With PBE, we obtain for Mg5ZnO6 (Cmmm, no. 65) (under 12 GPa) a calculated smallest direct gap of 4.528 eV.
Calculations on InGaAlP3 (P3m1, no. 156) with LAK yield a calculated smallest direct gap of 1.972 eV.
Calculations on MoSeTe (P-6m2, no. 187) with r²SCAN+rVV10 yield a calculated smallest direct gap of 0.691 eV.
With HSE06@PBE, we obtain for Pb6W2O10Br3Cl (Amm2, no. 38) (+2% uniaxial deformation along [001], cell otherwise fixed) a calculated smallest direct gap of 3.931 eV.
With r²SCAN, we obtain for Sn2HfTiO6 (Amm2) a calculated smallest direct gap of 2.152 eV.
Calculations on Rb2AgSb (Cmcm, no. 63) ((100)-plane biaxial strain: +0.8%) with HSE06@PBE yield a calculated smallest direct gap of 1.850 eV.
When HfO2 (P21/c) is measured, the smallest direct gap is 5.61 eV (monoclinic, powder, 300 K, diffuse reflectance). With LDA, we obtain for m-hafnium dioxide a calculated smallest direct gap of 4.009 eV.
With PBE0, we obtain for SiGe (R3m, no. 160) ((0001)-plane biaxial strain: +0.8%) a calculated smallest direct gap of 1.653 eV.
As measured, ZnS (P63mc) has a band gap of 3.85 eV (4H). With HSEsol, we obtain for 4H-zinc(II) sulfide (P6_3mc, no. 186) (starting from the P63mc structure) a calculated smallest direct gap of 3.374 eV.
Calculations on Li4SrSe2Br2 (P4/mmm, no. 123) (-1.5% strain applied along the [110] axis) with HSE06@PBE yield a calculated smallest direct gap of 3.737 eV.
In experiments on AlN (F-43m), the smallest direct gap is 5.93 eV (film, spectroscopic ellipsometry). Calculations on aluminium nitride (P-6m2, no. 187) (relaxed from the WC structure type) with rVV10 yield a calculated smallest direct gap of 1.564 eV.
With LAK, we obtain for magnesium sulphate (Cmcm, no. 63) (biaxially strained by -1.5% in the (001) plane, cell otherwise fixed) a calculated smallest direct gap of 6.994 eV.
Calculations on TiHf2O6 (C222, no. 21) (sheared by +2.4% between the [100] and [010] axes) with PBE yield a calculated smallest direct gap of 4.367 eV.
With PBEsol, we obtain for TiSiO4 (Cmmm) a calculated smallest direct gap of 1.046 eV.
In experiments on unstrained Ge2SSe (alloy, Pnma), the smallest direct gap is 1.38 eV (polarised absorption and photoreflectance). Calculations on Ge2SSe (Pmn21) (+2.4% biaxial strain in the (010) plane) with HSE06@PBE yield a calculated smallest direct gap of 1.744 eV.
With HSE06@PBE, we obtain for Cs2Zn3N2S (P6/mmm, no. 191) a calculated smallest direct gap of 1.011 eV.
With HSE03, we obtain for Mg3Zn5O8 (P3m1, no. 156) (P3m1-type order, 12% pairs of dissimilar atoms) a calculated smallest direct gap of 2.609 eV.
Calculations on HfZr3S8 (P1, no. 1) (-0.8% strain applied along the [100] axis) with HSE06@PBE yield a calculated smallest direct gap of 2.050 eV.
With PBEsol, we obtain for InGa2AlO6 (R3, no. 146) ((0001)-plane biaxial strain: +1.2%) a calculated smallest direct gap of 2.648 eV.
With r²SCAN, we obtain for HgZn3S3Te (Cm) (+1.5% uniaxial strain along [001], other dimensions held) a calculated smallest direct gap of 0.381 eV.
Calculations on NaZnCO3F (P-6m2, no. 187) (under 4 GPa) with HSE06@PBE yield a calculated smallest direct gap of 4.153 eV.
With PBE+D3(BJ), we obtain for Sn4S3Se5 (Cm, no. 8) ((100)-plane biaxial strain: -2%) a calculated smallest direct gap of 0.628 eV.
Calculations on Zn3S2Te (I-4m2, no. 119) (biaxially strained by -4.5% in the (001) plane, cell otherwise fixed) with HSEsol yield a calculated smallest direct gap of 2.109 eV.
In experiments on unstrained BaZrO3 (cubic perovskite, Pm-3m), the smallest direct gap is 5.3 eV (Γ-Γ). With HSE06@PBE, we obtain for cubic BaZrO3 (Pm-3m) (+1.6% biaxial strain in the (110) plane) a calculated smallest direct gap of 5.030 eV.
Measurements on unstrained WO3 (P21/c) find a smallest direct gap of 3.5 eV (direct optical gap, photoelectrochemical). With PBE+rVV10L, we obtain for WO3 (Pm-3m) (+1.6% biaxial strain in the (110) plane) a calculated smallest direct gap of 1.542 eV.
Experimentally, ZnO (P63mc) has a band gap of 3.3 eV (adamantine, 300 K). Calculations on B4 zinc(II) oxide with PBE0@PBE yield a calculated smallest direct gap of 3.170 eV.
Measurements on PbSe (Fm-3m) find a smallest direct gap of 0.29 eV (rocksalt, 300 K). With PBE, we obtain for B1 lead(II) selenide a calculated smallest direct gap of 0.438 eV.
In the lab, GaN (P63mc) shows a band gap of 3.39 eV (wurtzite, 298 K). Calculations on wurtzite gallium(III) nitride with LDA yield a calculated smallest direct gap of 2.121 eV.
Calculations on a sheet of SnSSe with r²SCAN yield a calculated smallest direct gap of 1.798 eV.
With PBEsol, we obtain for Mg5Zn2O7 (C2/m, no. 12) (biaxially strained by +3% in the (100) plane, cell otherwise fixed) a calculated smallest direct gap of 2.458 eV.
Calculations on Sr2ZrSnS6 (P-3m1, no. 164) (under 4.5 GPa) with HSE06 yield a calculated smallest direct gap of 0.976 eV.
With PBEsol, we obtain for MgB2SnO6 (R-3, no. 148) a calculated smallest direct gap of 3.834 eV.